## ReFeAs [P-62m], Sn-on-As substitution (3-fold site), 1 of 9 replaced
PBE results
a: 5.963 angstrom
unit cell dimension c: 3.936 angstrom
mean dopant-site bond length (CN = 3): 2.417 angstrom
relative variation of the volume per atom: 2.103 %

## TiNbAlC [P-3m1]
PBEsol results
a: 3.062 angstrom
unit cell dimension c: 13.77 angstrom
theoretical density: 5.340 g/cm3
mean NN distance: 2.312 angstrom
shortest interatomic contact: 2.099 angstrom

## BiSbI6 [R3], 2D sheet, 1 monolayer
PBEsol+D3 results
ionization energy: 6.00 eV

## HfPtGe2(100) slab [Pmn21], d_slab = 5.8 Å
rev-vdW-DF2 results
workfunction: 4.57 eV

## LaAsO3(001) slab [P21/m], d_slab = 18.2 Å
BLYP results
ionization energy: 4.64 eV

## emplectite (CuBiS2), (010) slab, d_slab = 3.9 Å
PBEsol results
calculated band gap: 0.61 eV
lab value: bulk CuBiS2 (Pnma): band gap 1.65 eV (approximate value)

## ordered Sc0.75Al0.25N(11-20) slab [R-3m], d_slab = 7.8 Å
PW91 results
EA: 2.91 eV

## rock-salt NbC [Fm-3m]
PBEsol results
average volume per atom: 11.0 A^3/atom
lab value: volume 11.16 Å³/atom (diffraction)

## Pd2InSb [Pmn21], (100) surface, 3.9 Å film
PBEsol results
average DOS within approximately ±0.2 eV of the Fermi level: 0.679 states/eV per atom

## ZnGa2S4 [R-3m]
PBE+D3(BJ) results
direction-averaged hole mass mh (harmonic mean): 0.854 m₀

## Hf5AlN8 [I-4m2], dopants on mutually distant sites
PBEsol results
remark: doubtful: the moment doesn't fit the electron count, so bands are partly filled on this k-mesh
total magnetic moment per cell: 1.663 μB
largest single-site spin moment (m_max): 0.085 μB

## Sr3P4 [P1], neutral vacancy on the P sublattice (8-fold site), in the phosphorus-rich limit, using a cell of 28 atoms
PBEsol results
formation energy E_f: 1.79 eV

## α-Li3N
PBEsol results
calculated largest energy gap near the Fermi level: 1.088 eV
calculated gap between the highest occupied and lowest unoccupied levels: 1.088 eV
lab value: band gap 2.2 eV (300 K)

## B19 TiPt [Pmma], (001) surface, 19.3 Å film
PBEsol results
workfunction: 3.91 eV

## Sn3Se4S2 [P-1]
PBE+D3(BJ) results
electron band mass: 0.30 m₀

## RhCoPt2(010) slab [C2/m], d_slab = 8.1 Å
PBEsol results
net magnetic moment μ: 0.76 μB per atom